DFT results

## Al2B4N5P in Cm
r2SCAN+rVV10 results
V/N: 12.0 Å³ per atom

## ordered In0.75Al0.25As in #160
WC results
V/N: 27.2 Å³ per atom

## GaAlAsBi in #25, [001] axis strained uniaxially by -1%
r²SCAN results
V/N: 27.1 Å³ per atom

## ordered Ge0.25Si0.75C in #25, -2% isotropic strain within the (001) plane
r2SCAN+rVV10 results
V/N: 10.9 Å³ per atom

## In2Ga2P3F3 in R3
LDA results
V/N: 19.7 Å³ per atom

## AlN in #225, [111] axis strained uniaxially by +2%
PBE+D3 results
V/N: 8.4 Å³ per atom
measured: unstrained AlN (P63mc): volume 10.43 Å³/atom (diffraction)

## ordered Sn1.5Ge0.5C in #156
PBE results
V/N: 20.4 Å³ per atom

## trigonal Ge2Sb2Te5
rev-vdW-DF2 results
V/N: 30.1 Å³ per atom

## wurtzite CdTe in P63mc
PBE+D3(BJ) results
V/N: 35.0 Å³ per atom
measured: CdTe (F-43m): volume 34.01 Å³/atom (diffraction)

## W5HfN6 in #187
PBE results
V/N: 10.4 Å³ per atom

## CdPbO2 in #123
r²SCAN results
V/N: 15.5 Å³ per atom

## C14 Fe2Nb
PBE results
V/N: 13.0 Å³ per atom

## Mg2GeSiO6 in #9, [010] axis strained uniaxially by +1.2%
r²SCAN results
V/N: 11.3 Å³ per atom

## Sn3Si5C4Ge4 in P3m1, at 5 GPa
PBEsol results
V/N: 16.7 Å³ per atom

## cubic ZrSrO3 in #221
WC results
V/N: 14.1 Å³ per atom
measured: ZrSrO3 (Pnma): volume 13.79 Å³/atom (diffraction)

## ordered Hf0.25Zr0.75O2 in #221
AM05 results
V/N: 10.8 Å³ per atom

## NiFeB2 in #14
MACE-MPA-0 (machine-learned potential) results
V/N: 7.9 Å³ per atom

## ordered BiTe0.5Se0.5 in #156, +0.75% isotropic strain within the (0001) plane
revPBE+D3(BJ) results
V/N: 30.7 Å³ per atom

## Ru3LaSi2 in #191, -1.6% isotropic strain within the (0001) plane
MACE-MPA-0 (machine-learned potential) results
V/N: 16.8 Å³ per atom
measured: unstrained Ru3LaSi2 (P63/m): volume 16.55 Å³/atom (diffraction)

## AlScY2O6 in #187, at a pressure of 6 GPa
SevenNet-l3i5 (machine-learned potential) results
V/N: 12.6 Å³ per atom

## ordered KIn1.5Ga1.5 in #160
PBEsol results
V/N: 24.8 Å³ per atom

## PbZrO2Se in P4mm, -1% biaxial strain in the (100) plane
PBE results
V/N: 19.8 Å³ per atom

## Ti2SeS in Pmm2
PBE results
V/N: 16.2 Å³ per atom

## Na3InSe2 in #47
MACE-MPA-0 (machine-learned potential) results
V/N: 33.3 Å³ per atom